First-principles data

Within DFT (PBEsol), In3Al2AsSb4 (R3m) (at 2 GPa) is found to have a volume of 29.9 Å³ per atom.
orthorhombic CuIrNi₂Al₄ (Pmm2, orthorhombic) was studied in r2SCAN meta-GGA, where its volume equals 12.5 Å³ per atom.
Within r2SCAN+rVV10, tetragonal NbTiGe (I4/mmm, tetragonal) is found to have a volume of 16.2 Å³ per atom.
Within r2SCAN+rVV10+SOC, PbZn3Te4 (P-43m) is found to have a volume of 32.4 Å³ per atom.
Within DFT (PBEsol), trigonal MoRuIrO₆ (P3m1, trigonal) (-0.5% biaxial strain in the (0001) plane) is found to have a volume of 9.5 Å³ per atom.
orthorhombic iridium monosilicide was studied in DFT-LDA, where its volume equals 13.8 Å³ per atom. Measurements on it find a volume of 13.99 Å³/atom (diffraction).
Within WC, Rb2AuBr (P4/mmm) is found to have a volume of 33.5 Å³ per atom.
Within HSE06 hybrid DFT, rhombohedral Cd₄BeTe₅ (R3m, rhombohedral) is found to have a volume of 32.7 Å³ per atom.
rhombohedral BaBiO3 (R-3) was studied in r2SCAN meta-GGA, where its volume equals 16.6 Å³ per atom. Experiment gives BaBiO3 (R-3) a volume of 16.52 Å³/atom (diffraction).
Within PET-OMat-S (machine-learned potential), TaV5 (C2/m) is found to have a volume of 14.3 Å³ per atom.
Within MACE-MPA-0 (machine-learned potential), BaHBrCl (Pm) (+1% biaxial strain in the (001) plane) is found to have a volume of 28.4 Å³ per atom.
trigonal In₃Al₃As₂Sb₄ (P3m1, trigonal) was studied in r2SCANh, where its volume equals 29.7 Å³ per atom.
IrCuAl2 (P63mc) was studied in TM, where its volume equals 14.3 Å³ per atom.
tetragonal CaHgF₄ (P4/mmm, tetragonal) was studied in mBEEF, where its volume equals 14.4 Å³ per atom.
rhombohedral AlRhF₆ (R-3, rhombohedral) (+3% uniaxial strain along [1-100]) was studied in DFT (PBEsol), where its volume equals 11.5 Å³ per atom.
CS14 (R-3m) was studied in BEEF-vdW, where its volume equals 30.8 Å³ per atom. Experimentally, it has a volume of 25.30 Å³/atom (diffraction).